First-principles data

ordered Sn0.5Ge0.25Si0.25O2 [Pmmm]
functional: SevenNet-0 (machine-learned potential)
energy of formation: -1.76 eV/atom

In4CN3 [Pm-3m]
functional: PBEsol
energy of formation: 0.49 eV/atom

KLaSn2O6 [P4/mmm], initial symmetry: Cm (No. 8)
functional: PBEsol
energy of formation: -2.20 eV/atom

CaFeOS [Cmcm]
functional: PBE
energy of formation: -1.47 eV/atom

GaScB2N4 [Cm]
functional: LDA
remark: doubtful: it includes the strain energy of another functional's geometry
energy of formation: -0.92 eV/atom

NbSnTe4 [P3m1]
functional: SevenNet-0 (machine-learned potential)
remark: doubtful: it includes the strain energy of another functional's geometry
energy of formation: -0.28 eV/atom

AlGe2TaO6 [P4/mmm]
functional: PBE
remark: doubtful: it includes the strain energy of another functional's geometry
energy of formation: -1.92 eV/atom

Bi2CdS4 [I-42d]
functional: PET-OMAD-S (machine-learned potential)
energy of formation: -0.41 eV/atom

Si2CSn [Pmm2]
functional: optB88-vdW
energy of formation: 0.46 eV/atom

ordered Ti0.25Zr0.75O2 [I4/mmm]
functional: PBE
energy of formation: -3.17 eV/atom

BiSbSe3, two-dimensional structure
functional: MS2
remark: doubtful: it includes the strain energy of another functional's geometry
energy of formation: -0.29 eV/atom

K2PbSnCl6 [P4/mmm]
functional: PET-MAD-S 1.6 (machine-learned potential)
energy of formation: -1.59 eV/atom

Ge2Au2Te5 [P-3m1]
functional: r²SCAN
remark: doubtful: it includes the strain energy of another functional's geometry
energy of formation: 0.01 eV/atom

BaSr2Mn3O9 [P63/mmc]
functional: PBE+U
energy of formation: -2.47 eV/atom

MgCu6O7 [C2/m]
functional: LDA
remark: doubtful
energy of formation: -1.05 eV/atom

GeHf2O6 [C222]
functional: PBE
energy of formation: -2.64 eV/atom

Li5ZrP3 [C2/c]
functional: PET-OMat-S (machine-learned potential)
energy of formation: -0.82 eV/atom

willemite-II silicon nitride
functional: PW91
energy of formation: -1.17 eV/atom
expt.: Si3N4 (P63): formation enthalpy = -828 kJ/mol (powder, 298.15 K, fluorine combustion calorimetry)

CsPd2O3 [R-3m]
functional: PBEsol
energy of formation: -0.86 eV/atom

ordered In0.5Al0.5As0.5Sb0.5 [Pm]
functional: PBE
energy of formation: -0.21 eV/atom

ordered Cd0.5Zn0.5SnO3 [R3]
functional: PBE+D3
energy of formation: -1.40 eV/atom

NbSnSSe3 [P3m1]
functional: rev-vdW-DF2
energy of formation: -0.50 eV/atom

ordered WReSe0.5Te3.5 [P3m1]
functional: MACE-MPA-0 (machine-learned potential)
remark: doubtful: it includes the strain energy of another functional's geometry
energy of formation: 0.01 eV/atom

NbMoN2 [P-6m2]
functional: PBE
energy of formation: -0.78 eV/atom